* L11 PdAg: HSE06 computed band gap 0.00 eV
* tetragonal FeRhSi2 (space group P4/mmm): LDA computed band gap 0.00 eV
* NbSnPtS6 (space group P3m1): optB88-vdW computed band gap 0.00 eV
* rhombohedral Cd4ZnSe5 (space group R-3m), on the lattice of Mg4ZnSe5: OFR2 computed band gap 0.00 eV
* PNO (space group P-4): PBEsol computed band gap 4.24 eV
* orthorhombic HfGeO4 (hafnium germanate) (space group P21212): HSE06 computed band gap 4.96 eV
* tetragonal TiVGe (space group P4/nmm), +1.2% shear strain between [001] and [110]: PBEsol computed band gap 0.00 eV
* rhombohedral Zn2SnGeO6 (space group R3): GW (G0W0 from PBEsol) computed band gap 3.66 eV
* tetragonal BaLa2InN (space group P4/mmm): MS-B86bl computed band gap 0.00 eV
* tetragonal Ba4Hf3ZrO12 (space group P4/mmm): LDA computed band gap 3.25 eV
* tetragonal Ca2AuSn (space group P4/mmm): HISS computed band gap 0.00 eV
* cubic InAl3As4 (space group P-43m), +1.6% uniaxial strain along [001]: r2SCAN computed band gap 1.80 eV
* H3OI (space group R3m): HSE06+D3 computed band gap 4.96 eV
* cubic W3Hg (space group Pm-3n), on the lattice of Ta3Hg: HSE06 computed band gap 0.00 eV
* tetragonal YCr2Ga2C (space group P4/mmm): HSE06 computed band gap 0.00 eV
* monoclinic ScAg3As2O8 (space group C2/m), +3% uniaxial strain along [010], other dimensions held: B3PW91 computed band gap 2.94 eV
* Cd2SnGeP4 (space group I-4): HSE06 computed band gap 1.41 eV
* monoclinic BiVO4 (bismuth vanadate) (space group C2): DD-r2SCANH (remark: doubtful: the k-points may have missed a band edge, or a crossing of bands) computed band gap 5.29 eV
* cubic K2ZrRuO6 (space group Fm-3m): HSE06 (remark: doubtful: a missing or small moment may come from starting with too little spin, or none) computed band gap 0.00 eV
* monoclinic Sn2SiN4 (space group P21/m): DD-RSH-CAM computed band gap 3.01 eV
* tetragonal Cd3Mn2SeTe4 (space group I-4m2), on the lattice of Cd3Zn2SeTe4: CAM-B3LYP computed band gap 4.07 eV
* ZnIn2GeN4 (space group I-42m): HSE06 computed band gap 1.57 eV
* rhombohedral SrTiBr6 (space group R-3m): HSE06 computed band gap 2.60 eV
* monoclinic CoC2N2S2 (space group C2/m), at 2 GPa: optB88-vdW+U computed band gap 1.08 eV [lab value: CoC2N2S2 (C2/m) at ambient pressure: band gap = 3.2 eV (powder, diffuse reflectance)]
* XA-type Mn2FeAl: HSE12 computed band gap 0.00 eV
* tetragonal Zr2TaRh (space group P4/mmm): r2SCAN computed band gap 0.00 eV
* CdIn2SiAs4 (space group I-42m): PBEsol computed band gap 0.16 eV
* cubic LuSc3N4 (space group P-43m): PBEsol computed band gap 2.21 eV
* BaTiAs2O8 (space group C2/m): PBEsol+U computed band gap 2.78 eV
* tetragonal SbTeO (space group I4/mmm): HSE06 computed band gap 0.00 eV
* monoclinic ZrO2 (space group P21/c), -1.2% uniaxial strain along [010]: PBEsol0 computed band gap 5.97 eV [lab value: unstrained ZrO2 (P21/c): band gap = 5.5 eV]
* β-Ga2O3 (space group C2/m), -1.5% biaxial strain in the (010) plane: vdW-DF-cx computed band gap 2.10 eV [lab value: unstrained Ga2O3 (C2/m): band gap = 4.8 eV (approximate)]